Calculated properties

trigonal Mg2ZnAs2 in P3m1, No. 156 by HSE => computed electronic band gap 1.15 eV
rhombohedral LaAgO2 in R-3m, No. 166 by B3LYP => computed electronic band gap 4.55 eV
Pd8In2S in P4/mmm by HSE => computed electronic band gap 0.00 eV
orthorhombic K3In2Te4 in Pnnm, No. 58 by HSE => computed electronic band gap 0.00 eV
tetragonal Bi2ZnO6 in P42/mnm, No. 136 by r²SCAN => computed electronic band gap 0.00 eV; vs measured: band gap 1.7 eV (powder, optical band gap)
rhombohedral ZnInPSe in R3m, No. 160 by HSE => computed electronic band gap 1.76 eV
cubic LaY3O6 in Ia-3, No. 206, start: r²SCAN by GW (G0W0 from r2SCAN) => computed electronic band gap 5.94 eV
Mg2CdZn2Se5 in I-4m2 by DD-r2SCANH with spin-orbit coupling => computed electronic band gap 2.95 eV